Benchmark for C6H19N4O7P (P21)

Volume
- calculated, r²SCAN+rVV10: 8 Å³/atom
- measured: 8.35 Å³/atom (130 K, diffraction)
- measured: 8.41 Å³/atom (130 K, diffraction)